DFT results

compound; symmetry; lab value; method; E_form [eV per atom]
orthorhombic CoP; -; formation enthalpy = -35 kcal/mol (298 K); B3LYP; -0.24
skutterudite As3Ir; -; -; DFT-LDA; -0.44
CdP4; No. 14; -; GGA-PBEsol; -0.08
ErPt2; No. 227; formation enthalpy = -323.3 kJ/mol (powder, direct synthesis calorimetry); BLYP; -1.14
PbTe3Tl4; No. 140; -; PBE+D3; -0.31
USi3; Pm-3m; formation enthalpy = -130.6 kJ/mol (298 K); PBE0; -0.43
β-pyrochlore O6Os2Rb; -; -; BEEF-vdW; -1.20
monoclinic O2W; -; formation enthalpy = -570 kJ/mol (298 K); r2SCANh; -2.06
BaO6SrTi2; No. 225; -; optB86b-vdW; -3.37
Si2Th3; No. 127; formation enthalpy = -284.9 kJ/mol (tetragonal, 298 K); AM05; -0.71
alpha-CuN3; -; formation enthalpy = 66.7 kcal/mol (298 K, azide); BEEF-vdW; 0.61
tetragonal SrC2; I4/mmm; formation enthalpy = -18 kcal/mol (298 K); r²SCAN; -0.14